Computed values

* BiSbSe2I2 (Pmc21), sheet, 2 layers: DFT-LDA electron affinity 4.68 eV
* CaCO (I4mm), (100)-oriented surface, 5.4 Å film: GGA-PBE electronic DOS in a window of about ±0.2 eV centered on the Fermi energy 0.681 states/eV per atom
* CsPbBr3 (I4/mcm), (100)-oriented surface, 7.9 Å film: GGA-PBE valence band maximum below the vacuum level 5.72 eV [measured: CsPbBr3 (orthorhombic perovskite, Pnma): ionisation energy 6.53 eV (film, UPS with fitted band onset)]
* AlNbO4 (Cmmm): DFT-LDA cell volume per atom 10.1 Å^3/atom
* BaSrTi2O6 (Fm-3m): GW (G0W0 from PBE) theoretical band gap 3.17 eV [measured: Ba0.5Sr0.5TiO3 (alloy, Pm-3m): optical gap 3.2 eV (film, spin-coated at 8000 rpm on Si, annealed at 850 C, Tauc plot from reflectance)]
* Ru4GeSi3 (R3), neutral Ru-on-Ge antisite defect, 32-atom cell: GGA-PBE mean radial shift ⟨Δr⟩ of the defect's first neighbours (negative if inward) -0.033 angstrom, maximum host-atom displacement 0.238 angstrom
* rutile HfO2 (P42/mnm), (001) surface, 9.6 Å film: GGA-PBEsol mean nearest-neighbour distance 1.965 angstrom, film thickness t from the outermost nuclear positions 8.076 angstrom, shortest interatomic distance d_min 1.922 angstrom
* InSn (C2/m), (010)-oriented surface, 10.2 Å film: WC (remark: doubtful: it includes the strain energy of another functional's geometry) surface energy γ 0.50 J/m2
* CsCl-type TlI: r²SCAN lattice parameter a 4.245 angstrom [measured: a = 4.2 Å (cP2)]
* Ga2Te3 (Cc), (010)-oriented surface, 6.4 Å film: GGA-PBE valence band maximum below the vacuum level 4.97 eV
* InAl3As4 (Amm2), neutral As-site vacancy (next to 4 Al), 32-atom cell, from the pure elements: MACE-MPA-0 (machine-learned potential) defect formation enthalpy ΔH_f 3.73 eV
* Mn3Sn (P63/mmc): DFT-LDA net magnetic moment μ 1.16 μ_B/atom